CsC4O3N2H4Br (P21/c): calculated and measured properties

Volume: expt.: 14.39 Å³/atom (293 K, diffraction) | calculated: r2SCAN+rVV10 13.67 Å³/atom; DFT-r2SCAN 14.57 Å³/atom